DFT results

## C2H8AsNO3 (P21, monoclinic)
r²SCAN+rVV10 results
volume: 9 Å³/atom
expt.: volume = 9.12 Å³/atom (100 K, diffraction)

## AuBaCa2Sr (P4/mmm, tetragonal)
r2SCAN results
volume: 44 Å³/atom

## CaO10P2Zn2 (C2/c, monoclinic)
r2SCAN results
volume: 14 Å³/atom

## AuLa2Pd (Pmc21, orthorhombic)
r2SCAN results
volume: 27 Å³/atom

## KMoO7P2 (P21/c, monoclinic)
r²SCAN+U results
volume: 14 Å³/atom
expt.: volume = 13.87 Å³/atom (diffraction)

## AsBr6Cu2K (R-3, rhombohedral)
r²SCAN+rVV10 results
volume: 30 Å³/atom

## LaMn2O12Sr3W2 (P21, monoclinic)
r²SCAN+U results
volume: 13 Å³/atom

## SnVF4 (Cmmm)
r²SCAN+U results
volume: 16 Å³/atom

## Cu3O4Sr (Pm-3n, cubic)
r2SCAN results
volume: 11 Å³/atom

## Ca5Co2Nb4O18 (Pc, monoclinic)
r²SCAN+U results
volume: 12 Å³/atom

## CaCoGa2 (R-3m, rhombohedral)
r2SCAN results
volume: 19 Å³/atom

## MgAg2Ga3 (Pmc21)
r2SCAN results
volume: 18 Å³/atom